{"compound": "wurtzite gallium arsenide", "system": "+3.6% uniaxial strain along [0001], other dimensions held", "method": "AM05", "min. optical phonon freq. at Γ (imag. as negative) [cm^-1]": 60.04}
{"compound": "yttrium scandium indium nitride (Y₂Sc₄InN₇)", "space_group": "R3m, No. 160", "system": "+3% biaxial strain in the (11-20) plane", "method": "PET-MAD-S 1.6 (machine-learned potential)", "atomic volume [Å^3/atom]": 13.0}
{"compound": "cadmium manganese selenide (CdMnSe₂)", "space_group": "Cm, No. 8", "method": "DFT (PBEsol)", "E_form [eV atom⁻¹]": -0.42}
{"compound": "lanthanum manganese aluminum selenide (La₂MnAlSe₆)", "space_group": "P4/mmm, No. 123", "method": "DFT (PBE)", "remark": "doubtful", "density of states within about 0.2 eV of the Fermi energy [states/eV per atom]": 0.150, "spin polarization ratio near the Fermi energy [%]": 8.78, "highest spin magnetic moment among all atomic sites [Bohr magnetons]": 3.263}
{"compound": "HP3-silicon disulfide", "lab value": "volume 21.34 Å³/atom (diffraction)", "method": "DFT (PBE)", "atomic volume [Å^3/atom]": 23.0}
{"compound": "ordered Sn₀.₁Ge₀.₉", "space_group": "Imm2, No. 44", "system": "+1.6% uniaxial strain along [001]", "method": "GFN1-xTB (tight binding)", "atomic volume [Å^3/atom]": 25.1}
{"compound": "PdNi", "space_group": "Pm-3m", "method": "DFT (PBEsol)", "net magnetic moment μ [Bohr magnetons per atom]": 0.51}
{"compound": "rutile-type zirconia", "lab value": "ZrO2 (monoclinic, P21/c): highest zone-centre phonon 753 cm⁻¹ (powder, Raman spectroscopy)", "method": "DFT (r2SCAN)", "remark": "without LO-TO splitting", "highest phonon wavenumber at q = 0 (without LO–TO splitting) [cm^-1]": 778}